With HSE06@PBE, we obtain for a (110)-oriented surface of zircon-type ZrSiO4 (t_film = 4.7 Å) a calculated Eg^dir of 5.907 eV. With DFT-HSE06, we obtain for a (10-10)-oriented surface of wurtzite carborundum (hydrogen-terminated film, 16.0 Å thick) a calculated Eg^dir of 3.942 eV. When bulk SiC (3C, F-43m) is measured, the smallest direct gap is 6.0 eV (298 K). With PBE0+D3(BJ), we obtain for wurtzite InAs (P63mc) a calculated Eg^dir of 1.112 eV. Experimentally, InAs (wurtzite, P63mc) has a band gap of 0.44 eV (nanostructure, 300 K, polarized photocurrent spectroscopy). Calculations on the (010) surface of YIn2N3 (Immm) (9.7 Å film) with HSEsol yield a calculated Eg^dir of 1.181 eV. Calculations on a (10-10)-oriented surface of wurtzite magnesium telluride (P6_3mc) (t_film = 4.0 Å) with WC yield a calculated Eg^dir of 2.845 eV. As measured, bulk MgTe (β, wurtzite, P63mc) has a band gap of 3.49 eV (direct). With optB88-vdW, we obtain for a two-dimensional crystal of Sc2SeTe2 (R-3m) (1-layer) a calculated Eg^dir of 0.929 eV. With HSE06@PBE, we obtain for a (110)-oriented surface of xenotime-type lutetium orthophosphate (t_film = 7.2 Å) a calculated Eg^dir of 6.326 eV. As measured, bulk LuPO4 (I41/amd) has a band gap of 8.27 eV (approximate). Calculations on a two-dimensional crystal of MoSSe (C2/m) (1-layer) with HSE06@PBE yield a calculated Eg^dir of 2.251 eV. Calculations on a (001)-oriented surface of scheelite-type NaO4I (t_film = 5.9 Å) with PBE0@PBE yield a calculated Eg^dir of 5.395 eV. With DFT-PBE, we obtain for the (100) surface of AlGa2P3 (Cmc21) (11.6 Å film) a calculated Eg^dir of 1.775 eV. With DFT-HSE06, we obtain for SnGe2SeTe2 (P3m1) a calculated Eg^dir of 0.557 eV. Calculations on a (100)-oriented surface of GaInS2 (Pmn2_1) (t_film = 9.4 Å) with HSE06@PBE yield a calculated Eg^dir of 2.136 eV.